Computed values

Cu on Si's site in 3C-SiC [F-43m] (neutral, 3 unpaired electrons, 1e20 defects/cm³) was studied in PBEsol (partly with r²SCAN force constants) + T-matrix and Boltzmann transport (remark: the same calculation in r2SCAN missed its lab check; leaves out scattering by the defect's spin or reorientation; may not be converged in the phonon mesh; from a small supercell, whose images affect the defect strongly), where its lattice thermal conductivity κL at 200 K equals 326 W/mK, its lattice thermal conductivity κL at 400 K equals 168 W/mK and its lattice thermal conductivity κL at 600 K equals 118 W/mK.
Within PBEsol (partly with r²SCAN force constants) + T-matrix and Boltzmann transport, a Sr-on-In substitution (Sr_In) in bixbyite indium(III) oxide (1 × 10²⁰ cm⁻³ defects in the -1 charge state on S6 indium sites, excluding phonon scattering by free carriers) (remark: the same calculation in r2SCAN missed its lab check on dopants that give free carriers; the defect's scattering is probably a little low) is found to have a lattice thermal conductivity κL at 200 K of 19.2 W/mK, a lattice thermal conductivity κL at 400 K of 8.58 W/mK and a lattice thermal conductivity κL at 600 K of 5.80 W/mK.
Within PBEsol (partly with r²SCAN force constants) + T-matrix and Boltzmann transport, a Li interstitial (Li_i) in germanium (Ge) ([defect] = 1×10²⁰ cm⁻³, q = +1, ignoring scattering from mobile carriers) (remark: the same calculation in r2SCAN missed its lab check on dopants that give free carriers; the host's gap nearly or wholly closes in this functional) is found to have a lattice thermal conductivity κL at 200 K of 70.2 W/mK, a lattice thermal conductivity κL at 400 K of 33.4 W/mK and a lattice thermal conductivity κL at 600 K of 21.2 W/mK.
Within HSE06 (partly with r²SCAN force constants) + T-matrix and Boltzmann transport, a C-on-N substitution (C_N) in beta-silicon nitride (N 2c site on the threefold axis, -1 charge state, free-carrier scattering neglected, defect concentration 1 × 10²⁰ cm⁻³, directionally averaged) (remark: the same calculation in r2SCAN missed its lab check on dopants that give free carriers; the defect's scattering is probably a little low; the change in the bonds probably reaches beyond the atoms calculated; this method makes the pure crystal's conductivity far too high) is found to have a lattice thermal conductivity κL at 200 K of 305 W/mK, a lattice thermal conductivity κL at 400 K of 124 W/mK and a lattice thermal conductivity κL at 600 K of 75.9 W/mK.
Within r²SCAN + T-matrix and Boltzmann transport, a Sn-on-In substitution (Sn_In) in indium gallium zinc oxide (ZnInGaO4) [R3m, #160] (ordered structure, charge state +1, phonon-carrier scattering neglected, defect concentration 1×10²⁰ cm⁻³, directionally averaged) (remark: this method missed its lab check on dopants that give free carriers; the defect's scattering is probably a little low; the real, disordered material conducts heat much less well) is found to have a lattice thermal conductivity κL at 200 K of 41.8 W/mK, a lattice thermal conductivity κL at 400 K of 16.9 W/mK and a lattice thermal conductivity κL at 600 K of 10.7 W/mK.
An O interstitial (O_i) in indium phosphide (InP) (with 1 × 10²⁰ cm⁻³ of charge-neutral defects) was studied in PBEsol (partly with r²SCAN force constants) + T-matrix and Boltzmann transport (remark: the same calculation in r2SCAN missed its lab check; rough, as an atom is too loosely held to be harmonic), where its lattice thermal conductivity κL at 200 K equals 27.8 W/mK, its lattice thermal conductivity κL at 400 K equals 16.0 W/mK and its lattice thermal conductivity κL at 600 K equals 11.0 W/mK.
A Sn-on-Ga substitution (Sn_Ga) in gallium antimonide (GaSb) ([defect] = 1×10²⁰ cm⁻³, q = +1, ignoring scattering from mobile carriers) was studied in HSE06 (partly with r²SCAN force constants) + T-matrix and Boltzmann transport (remark: the same calculation in r2SCAN missed its lab check on dopants that give free carriers; the defect's scattering is probably a little low), where its lattice thermal conductivity κL at 200 K equals 47.9 W/mK, its lattice thermal conductivity κL at 400 K equals 24.5 W/mK and its lattice thermal conductivity κL at 600 K equals 15.9 W/mK.
A Na-on-Ga substitution (Na_Ga) in gallium phosphide (GaP) ([defect] = 1×10²⁰ cm⁻³, q = -2, ignoring scattering from mobile carriers) was studied in r²SCAN + T-matrix and Boltzmann transport (remark: this method missed its lab check on dopants that give free carriers; the defect's scattering is probably a little low), where its lattice thermal conductivity κL at 200 K equals 47.9 W/mK, its lattice thermal conductivity κL at 400 K equals 26.8 W/mK and its lattice thermal conductivity κL at 600 K equals 19.2 W/mK.
An As interstitial (As_i) in diamond (carbon) (charge state +1, 2 unpaired electrons, free-carrier scattering neglected, defect concentration 1 × 10²⁰ cm⁻³) was studied in HSE06 (partly with r²SCAN force constants) + T-matrix and Boltzmann transport (remark: the same calculation in r2SCAN missed its lab check on dopants that give free carriers; leaves out scattering by the defect's spin or reorientation; from a small supercell, whose images affect the defect strongly), where its lattice thermal conductivity κL at 200 K equals 645 W/mK, its lattice thermal conductivity κL at 400 K equals 377 W/mK and its lattice thermal conductivity κL at 600 K equals 353 W/mK.
A P-on-Hf substitution (P_Hf) in monoclinic hafnia (1E20 defects/cm3 of charge +1, P relaxes away from the ideal site, no phonon scattering by carriers, direction-averaged) was studied in PBEsol (partly with r²SCAN force constants) + T-matrix and Boltzmann transport (remark: the same calculation in r2SCAN missed its lab check on dopants that give free carriers; the defect's scattering is probably a little low; the host's anharmonic force constants fit less well than usual), where its lattice thermal conductivity κL at 200 K equals 12.1 W/mK, its lattice thermal conductivity κL at 400 K equals 7.08 W/mK and its lattice thermal conductivity κL at 600 K equals 5.20 W/mK.
A substitutional F impurity (F_Si) in silicon (Si) (neutral charge state, 1 unpaired electron, off-site F, resembling a vacancy–interstitial pair, defect concentration 1 × 10²⁰ cm⁻³) was studied in PBEsol (partly with r²SCAN force constants) + T-matrix and Boltzmann transport (remark: the same calculation in r2SCAN missed its lab check; leaves out scattering by the defect's spin or reorientation; rough, as its spin state depends on the k-points; rough, as an atom is too loosely held to be harmonic), where its lattice thermal conductivity κL at 200 K equals 48.4 W/mK, its lattice thermal conductivity κL at 400 K equals 30.3 W/mK and its lattice thermal conductivity κL at 600 K equals 22.8 W/mK.
A Si interstitial (Si_i) in gallium nitride (GaN) (+4 charge state, 1 × 10²⁰ defects per cm³, excluding scattering by free carriers, isotropic average) was studied in PBEsol (partly with r²SCAN force constants) + T-matrix and Boltzmann transport (remark: the same calculation in r2SCAN missed its lab check on dopants that give free carriers; the defect's scattering is probably a little low), where its lattice thermal conductivity κL at 200 K equals 117 W/mK, its lattice thermal conductivity κL at 400 K equals 61.3 W/mK and its lattice thermal conductivity κL at 600 K equals 44.4 W/mK.
Within PBEsol (partly with r²SCAN force constants) + T-matrix and Boltzmann transport, an In-on-Al substitution (In_Al) in aluminum nitride (AlN) (isotropic average, with 1e20 neutral defects per cm³) (remark: the same calculation in r2SCAN missed its lab check) is found to have a lattice thermal conductivity κL at 200 K of 172 W/mK, a lattice thermal conductivity κL at 400 K of 102 W/mK and a lattice thermal conductivity κL at 600 K of 72.9 W/mK.
Within HSE06 (partly with r²SCAN force constants) + T-matrix and Boltzmann transport, Cu on Mg's site in MgO [Fm-3m] (charge -1, no free-carrier scattering, 1e20 defects/cm³) (remark: the same calculation in r2SCAN missed its lab check on dopants that give free carriers; the defect's scattering is probably a little low) is found to have a lattice thermal conductivity κL at 200 K of 65.3 W/mK, a lattice thermal conductivity κL at 400 K of 33.6 W/mK and a lattice thermal conductivity κL at 600 K of 21.8 W/mK.
Within PBEsol (partly with r²SCAN force constants) + T-matrix and Boltzmann transport, a Fe-on-Ge substitution (Fe_Ge) in zinc blende Ge0.5Si0.5 (ordered host, 1×10²⁰ defects per cm³ in charge state 0) (remark: the same calculation in r2SCAN missed its lab check; from a small supercell, whose images affect the defect strongly; the real, disordered material conducts heat much less well) is found to have a lattice thermal conductivity κL at 200 K of 97.1 W/mK, a lattice thermal conductivity κL at 400 K of 52.9 W/mK and a lattice thermal conductivity κL at 600 K of 36.7 W/mK.
Within r²SCAN + T-matrix and Boltzmann transport, interstitial N in zinc-blende BP [F-43m] (charge +1, no free-carrier scattering, 1e20 defects/cm³) (remark: this method missed its lab check on dopants that give free carriers) is found to have a lattice thermal conductivity κL at 200 K of 309 W/mK, a lattice thermal conductivity κL at 400 K of 143 W/mK and a lattice thermal conductivity κL at 600 K of 101 W/mK.
A Mg-on-Ga substitution (Mg_Ga) in gallium arsenide (GaAs) ([defect] = 1×10²⁰ cm⁻³, q = -1, ignoring scattering from mobile carriers) was studied in r²SCAN + T-matrix and Boltzmann transport (remark: this method missed its lab check on dopants that give free carriers; the defect's scattering is probably a little low), where its lattice thermal conductivity κL at 200 K equals 45.4 W/mK, its lattice thermal conductivity κL at 400 K equals 24.1 W/mK and its lattice thermal conductivity κL at 600 K equals 16.1 W/mK.
Within HSE06 (partly with r²SCAN force constants) + T-matrix and Boltzmann transport, a N-on-P substitution (N_P) in zinc blende aluminum phosphide [F-43m, #216] (with 1 × 10²⁰ cm⁻³ of charge-neutral defects) (remark: the same calculation in r2SCAN missed its lab check) is found to have a lattice thermal conductivity κL at 200 K of 115 W/mK, a lattice thermal conductivity κL at 400 K of 53.9 W/mK and a lattice thermal conductivity κL at 600 K of 35.7 W/mK.
Within HSE06 (partly with r²SCAN force constants) + T-matrix and Boltzmann transport, a S-on-O substitution (S_O) in α-aluminum oxide (isotropic average, with 1e20 neutral defects per cm³) (remark: the same calculation in r2SCAN missed its lab check) is found to have a lattice thermal conductivity κL at 200 K of 56.4 W/mK, a lattice thermal conductivity κL at 400 K of 22.9 W/mK and a lattice thermal conductivity κL at 600 K of 15.1 W/mK.
Within PBEsol (partly with r²SCAN force constants) + T-matrix and Boltzmann transport, a C-on-B substitution (C_B) in cubic boron arsenide (charge state q = 0, spin S = 1/2, defect density 1×10²⁰ cm⁻³) (remark: the same calculation in r2SCAN missed its lab check; leaves out scattering by the defect's spin or reorientation; rough, as its electronic state depends on the k-points; sensitive to a small gap between the defect's levels) is found to have a lattice thermal conductivity κL at 200 K of 325 W/mK, a lattice thermal conductivity κL at 400 K of 208 W/mK and a lattice thermal conductivity κL at 600 K of 158 W/mK.
Within PBEsol (partly with r²SCAN force constants) + T-matrix and Boltzmann transport, a Si-on-Ga substitution (Si_Ga) in corundum-type gallium(III) oxide (+1 charge state, 1 × 10²⁰ defects per cm³, excluding scattering by free carriers, isotropic average) (remark: the same calculation in r2SCAN missed its lab check on dopants that give free carriers; the defect's scattering is probably a little low) is found to have a lattice thermal conductivity κL at 200 K of 24.0 W/mK, a lattice thermal conductivity κL at 400 K of 10.5 W/mK and a lattice thermal conductivity κL at 600 K of 6.89 W/mK.
Within HSE06 (partly with r²SCAN force constants) + T-matrix and Boltzmann transport, interstitial H in wurtzite BeO [P63mc] (charge -1, no free-carrier scattering, 1e20 defects/cm³, averaged over directions) (remark: the same calculation in r2SCAN missed its lab check on dopants that give free carriers; the defect's scattering is probably a little low) is found to have a lattice thermal conductivity κL at 200 K of 341 W/mK, a lattice thermal conductivity κL at 400 K of 158 W/mK and a lattice thermal conductivity κL at 600 K of 109 W/mK.
Within PBEsol (partly with r²SCAN force constants) + Boltzmann transport (3- and 4-phonon and isotope scattering), tetragonal germania (mean over all directions) (remark: not checked against measurements) is found to have a lattice thermal conductivity κL at 200 K of 79.3 W/mK, a lattice thermal conductivity κL at room temperature of 44.9 W/mK, a lattice thermal conductivity κL at 400 K of 31.3 W/mK and a lattice thermal conductivity κL at 600 K of 19.5 W/mK. Experiment gives GeO2 (P42/mnm) a thermal conductivity of 52.9 W/(m K) (film, 1100 nm, along c, 300 K, time-domain thermoreflectance).